Calculated properties

| crystal | space group | system | method | ionisation energy [eV] | expt. |
|---|---|---|---|---|---|
| rock-salt KCl | Fm-3m | (001) surface, 6.2 Å film | HSE06 | 7.21 | KCl (Fm-3m): ionisation energy = 8.6 eV (slow-electron absorption) |
| MgZnO2 | R-3m | (10-10) surface, 3.5 Å film | PBE+D3(BJ) | 5.47 | - |